Computed values

Formula & Symmetry & Method & Remark & Theoretical band gap [eV] & lab value \\
\hline
triuranium octoxide & P-31m, #162 & HSE12s & doubtful & 0.00 & U3O8 (Amm2): band gap 1.89 eV (film, UV-vis spectroscopy) \\